Calculated properties

Task: estimate the r2SCAN result for orthorhombic La2WN4 (space group Fddd, no. 70).
Answer: directional harmonic mean hole mass ⟨1/mh*⟩⁻¹ 1.336 m₀

Q: What does PET-MAD-S 1.6 (machine-learned potential) give for orthorhombic Nb4AsP3 (space group Pmm2, no. 25) (-4.5% biaxial strain parallel to (001))?
A: The lowest zone-center optical phonon frequency (negative if imaginary) is 80.55 1/cm.

Q: What does r2SCAN give for tetragonal Na2WOCl5 (space group I4mm, no. 107)?
A: The density ρ is 3.076 g/cm3, the avg. NN distance rNN is 2.361 Å, the cell parameter a is 6.819 Å, the lattice constant c is 9.823 Å and the Na-site bond length averaged over the 12 nearest neighbours is 3.484 Å.

Q: What does SevenNet-l3i5 (machine-learned potential) give for Zr6CoIn2 (space group P-62m)?
A: The lowest zone-center optical phonon frequency (negative if imaginary) is 54.05 1/cm.

Q: What does r2SCAN give for InGa3P2Sb2 (space group P3m1) (-1.5% biaxial strain in the (0001) plane)?
A: The εzz (z normal to the (0001) plane) is 0.612 %.

Q: What does vdW-DF2 give for tetragonal Ba2CoAgC (space group P4/mmm, no. 123)?
A: The theoretical band-gap energy is 0.0 eV.

Q: What does LDA give for orthorhombic WRh2Cu (space group Fmmm, no. 69)?
A: The D(E) averaged from about 0.4 eV below to about 0.4 eV above EF is 0.504 states/eV per atom.

Task: estimate the PET-MAD-S 1.6+D3(BJ) (machine-learned potential) result for monoclinic Sb4TeSe5 (space group Cm, no. 8).
Answer: lowest zone-center optical phonon frequency (negative if imaginary) 46.87 1/cm

Q: What does r2SCAN give for cubic double perovskite Ba2ScTaO6?
A: The cell volume per atom is 14 A^3/atom.

Q: What does HSE06 give for BaCaS2 (space group R-3m) (on the lattice of SrCaS2)?
A: The theoretical min. direct gap is 3.303 eV.

Task: estimate the GAM result for orthorhombic TiNb3B4 (space group Pmm2, no. 25).
Answer: E_form -1.0 eV atom⁻¹

Q: What does MACE-MPA-0 (machine-learned potential) give for MgY2Rh2 (space group Immm) (at 3 GPa) (remark: without LO-TO splitting)?
A: The highest optical phonon frequency at Γ is 314 1/cm.

Q: What does HSE06+D3(BJ) give for triclinic In6Te3SeS2 (space group P1, no. 1)?
A: The effective mass of electrons is 0.20 m₀.

Q: What does LDA give for cubic TaRuCoMg (space group F-43m, no. 216)?
A: The D(E) averaged from about 0.2 eV below to about 0.2 eV above EF is 0.193 states/eV per atom and the mean carrier speed at the Fermi energy is 3.864 10⁵ m/s.

Q: What does revTPSS give for monoclinic Nb2Ti2CN3 (space group P2/m, no. 10)?
A: The D(E) averaged from about 0.2 eV below to about 0.2 eV above EF is 0.459 states/eV per atom.

Task: estimate the HSE06 result for B3PAsSb (space group P3m1) (at 4 GPa).
Answer: theoretical band-gap energy 1.0 eV

Task: estimate the r²SCAN+SOC result for alpha-NaFeO2 (space group R-3m) (remark: not the ground state).
Answer: net spin moment 1.2 μB/atom
Measurements on it find a saturation moment per atom of 1.25 μB (in a saturating field, pulsed-field magnetization to 25 T).

Task: estimate the r²SCAN+D3(BJ) result for rhombohedral In3Al2P3As2 (space group R3m, no. 160).
Answer: directional harmonic mean hole mass ⟨1/mh*⟩⁻¹ 0.234 m₀

Q: What does HSE06 give for AgAlSe2 (space group P3m1)?
A: The cell volume per atom is 21 A^3/atom.
As measured, AgAlSe2 (I-42d) has a volume of 23.83 Å³/atom (diffraction).

Q: What does HSE06 give for dolomite-type BaB2SnO6?
A: The theoretical min. direct gap is 5.998 eV.

Q: What does HSE06 give for rhombohedral ZnInAsSe (space group R3m, no. 160) (remark: without LO-TO splitting)?
A: The highest optical phonon frequency at Γ is 235 1/cm.

Task: estimate the PET-OMAD-S (machine-learned potential) result for tetragonal PtPd2Mg (space group P4/mmm, no. 123).
Answer: cell volume per atom 15 A^3/atom

Q: What does HSE06 give for CaAl2SnO6 (space group R3)?
A: The theoretical min. direct gap is 4.459 eV.

Task: estimate the PBEsol+DMFT result for tetragonal PdFeOTe (space group P4/nmm, no. 129) (-1.5% [110] uniaxial strain).
Answer: theoretical band-gap energy 0.0 eV

Q: What does r2SCAN give for ThCr2Si2-type LaNi2As2 (+1.5% biaxial strain parallel to (001))?
A: The cell volume per atom is 17 A^3/atom.

Task: estimate the HSE06 result for Cu2HgSiSeS2Te (space group Cm) (-0.5% uniaxial strain along [100]).
Answer: cell volume per atom 22 A^3/atom

Q: What does r²SCAN+D3(BJ) give for cubic MgY2O4 (space group Fd-3m, no. 227)?
A: The average electronic part of the relative permittivity is 3.470, the directionally averaged long-wavelength refractive index is 1.863 and the birefringence (ne − no) is 0.000.

Q: What does r2SCAN give for NbCoPb (space group F-43m)?
A: The theoretical band-gap energy is 1.1 eV.

Q: What does PBEsol give for tetragonal LaYCu2O2Te2 (space group P4mm, no. 99)?
A: The lowest zone-center optical phonon frequency (negative if imaginary) is 42.26 1/cm.

Q: What does vdW-DF-C09 give for orthorhombic MgZnO2 (space group Pmmn, no. 59) (at 4 GPa)?
A: The cell volume per atom is 9 A^3/atom.

Task: estimate the r²SCAN+D3(BJ) result for WRe2S2Se4 (space group Cm).
Answer: lowest zone-center optical phonon frequency (negative if imaginary) 80.31 1/cm

Task: estimate the rVV10 result for trigonal W3MoSe2Te6 (space group P3m1, no. 156) (uniaxially strained by +2.4% along [1-100], zero transverse strain).
Answer: strain energy 5.670 meV atom⁻¹ and uniaxial stress σ (positive in tension) 2.921 GPa